* MgZn4O5 [P63mc]: HSE06@PBE theoretical energy band gap 2.89 eV; vs measured: Mg0.2Zn0.8O (wurtzite, P63mc): band gap 3.58 eV (film, 300 K, UV-Vis transmittance and reflectance)
* AlCo [Pm-3m], on the lattice of TiCo: DFT (PBEsol) mean nearest-neighbour (NN) spacing 2.543 Å, average distance from the Al site to its 8 nearest neighbors 2.543 Å